{"formula": "MoGaAs", "sg": "P4/nmm", "case": "on the lattice of TaGaAs", "xc": "DFT (r2SCAN)", "density of states within about 0.2 eV of the Fermi level [states/eV per atom]": 0.139}
{"formula": "YBaTe₂F", "sg": "P4/mmm, no. 123", "xc": "rMGGAC", "calculated band gap [eV]": 1.52}
{"formula": "barium lanthanum ruthenium oxide (Ba₂LaRuO₆)", "sg": "R-3, no. 148", "case": "-1.5% isotropic strain within the (0001) plane", "xc": "HISS", "remark": "not the ground state", "largest spin moment on one atom [μB]": 1.966, "energy relative to the unstrained cell [meV/atom]": 4.163, "mean in-plane stress, positive in tension [GPa]": -2.764, "experimental value": "unstrained Ba2LaRuO6 (P-1): ordered moment 1.96 μB (powder, for Ru, neutron diffraction)"}
{"formula": "lithium niobium fluoride (LiNbF₆)", "sg": "Fm-3m, no. 225", "xc": "DFT-PBEsol", "remark": "without LO-TO splitting", "top optical phonon [cm-1]": 687}